In experiments on VN (Fm-3m), the volume is 8.77 Å³/atom (diffraction). GFN1-xTB (tight binding) gives vanadium nitride (P63/mmc) (optimized from the NiAs prototype) a volume per atom of 8 Å³/atom.

revPBE predicts that ordered PtNiGe0.5Si1.5 (Pm) (-0.8% (001) biaxial strain) has a computed band gap Eg of 0.0 eV.

DFT-LDA gives a sheet of MoHfS4 a computed band gap Eg of 0.0 eV.

GGA-PBEsol gives InLiCs2Cl6 (P4/mmm) (-1.6% (001) biaxial strain) (remark: doubtful: the differences between the cells may be largely numerical noise or rounding) an average electron effective mass of 0.60 m_0.